First-principles data

* rhombohedral BiPd₆As (space group R-3m), under uniaxial strain of +0.75% in the [0001] direction: r²SCAN a 4.533 Å, lattice parameter c 22.19 Å, ρ_calc 11.64 g/cm3, ⟨dNN⟩ 2.637 Å, shortest As–neighbor distance in the first coordination shell 2.488 Å, longest As–neighbour distance in the first coordination sphere 2.714 Å
* triclinic Mo₂TiHfO₁₀ (space group P-1), under uniaxial strain of +1.6% in the [001] direction: r²SCAN a 5.593 Å, unit-cell edge length b 5.761 Å, lattice parameter c 7.651 Å, ρ_calc 4.451 g/cm3, ⟨dNN⟩ 1.801 Å, shortest Hf–neighbor distance in the first coordination shell 2.029 Å
* monoclinic TaPdF₆ (space group C2/m): r2SCAN+rVV10 (remark: doubtful: two programs disagree under rev-vdW-DF2) a 7.647 Å
* tetragonal Sn₃AuPd₁₂ (space group P4/mmm), under uniaxial strain of -2% in the [001] direction: r²SCAN a 4.041 Å, lattice parameter c 15.60 Å, ρ_calc 11.93 g/cm3, ⟨dNN⟩ 2.791 Å, shortest Pd–neighbor distance in the first coordination shell 2.766 Å, longest Pd–neighbour distance in the first coordination sphere 2.858 Å
* LaNiO3 (space group R-3c), +1.5% biaxial strain in the (0001) plane: r²SCAN a 5.506 Å, lattice parameter c 12.93 Å, ρ_calc 7.207 g/cm3, ⟨dNN⟩ 2.048 Å, shortest O–neighbor distance in the first coordination shell 1.940 Å, longest O–neighbour distance in the first coordination sphere 1.940 Å [lab value: unstrained LaNiO3 (R-3c): a = 5.452, c = 13.157 Å (295 K, X-ray powder diffraction); unstrained LaNiO3 (rhombohedral, R-3c): density = 7.219 g/cm³]
* Ti4CoIr8Al3 (space group P4/mmm), at 8 GPa: r²SCAN a 2.897 Å, lattice parameter c 26.15 Å, ρ_calc 14.14 g/cm3, ⟨dNN⟩ 2.599 Å, average Ir-site bond length (13 nearest neighbors) 2.747 Å
* triclinic C₆H₁₁NSe₅ (space group P1), at 4 gigapascals: HSE06+D3 a 6.079 Å, unit-cell edge length b 6.518 Å, lattice parameter c 6.910 Å, ρ_calc 3.289 g/cm3, ⟨dNN⟩ 1.266 Å, shortest H–neighbor distance in the first coordination shell 1.040 Å
* tetragonal GaCu₂AuS₄ (space group I-42m), ε_biax = -1% in the (001) plane: r²SCAN a 5.345 Å, lattice parameter c 10.64 Å, ρ_calc 5.704 g/cm3, ⟨dNN⟩ 2.289 Å, shortest Ga–neighbor distance in the first coordination shell 2.286 Å, longest Ga–neighbour distance in the first coordination sphere 2.286 Å
* tetragonal GaCuMg₂Se₄ (space group I-4), at 4 gigapascals: HSE06 a 5.668 Å, lattice parameter c 11.31 Å, ρ_calc 4.549 g/cm3, ⟨dNN⟩ 2.420 Å, shortest Mg–neighbor distance in the first coordination shell 2.508 Å, longest Mg–neighbour distance in the first coordination sphere 2.525 Å
* monoclinic Ge₂ZrF₈ (space group C2/m): r2SCAN+rVV10 a 9.162 Å, unit-cell edge length b 7.249 Å, lattice parameter c 5.061 Å, ρ_calc 3.960 g/cm3, ⟨dNN⟩ 1.963 Å, interaxial angle β in the conventional cell 104.3 °
* tetragonal TiCa₂GeO₆ (space group I4/m): HSE06 a 5.301 Å, lattice parameter c 7.644 Å, ρ_calc 4.586 g/cm3, ⟨dNN⟩ 1.998 Å
* hexagonal CdPbSe₂ (space group P6₃mc), under uniaxial strain of -4.5% in the [11-20] direction: r²SCAN a 4.280 Å, lattice parameter c 15.70 Å, ρ_calc 6.605 g/cm3, ⟨dNN⟩ 2.710 Å, shortest Cd–neighbor distance in the first coordination shell 2.658 Å, longest Cd–neighbour distance in the first coordination sphere 2.674 Å
* carbon dioxide-III (space group Cmce): HSE06+D3 a 5.581 Å, unit-cell edge length b 4.973 Å, lattice parameter c 6.561 Å, ρ_calc 1.605 g/cm3, ⟨dNN⟩ 1.162 Å, shortest O–neighbor distance in the first coordination shell 1.162 Å [lab value: CO2 (cubic, Pa-3): density = 1.56 g/cm³ (194 K)]
* cubic ScBiLa₂Se₆ (space group Fm-3m), at 1 gigapascals: PBEsol a 10.37 Å, ρ_calc 5.989 g/cm3, ⟨dNN⟩ 2.760 Å, average Bi-site bond length (6 nearest neighbors) 2.671 Å
* orthorhombic Sn₃Ge₄Si₃ (space group Imm2): r²SCAN a 4.152 Å, unit-cell edge length b 4.153 Å, lattice parameter c 29.44 Å, ρ_calc 4.782 g/cm3, ⟨dNN⟩ 2.527 Å
* Pb5Mg2Se2Te5 (space group R3m), +0.5% biaxial strain in the (0001) plane: HSE06 a 4.427 Å, lattice parameter c 75.83 Å, ρ_calc 7.277 g/cm3, ⟨dNN⟩ 3.078 Å, shortest Se–neighbor distance in the first coordination shell 2.887 Å, longest Se–neighbour distance in the first coordination sphere 3.141 Å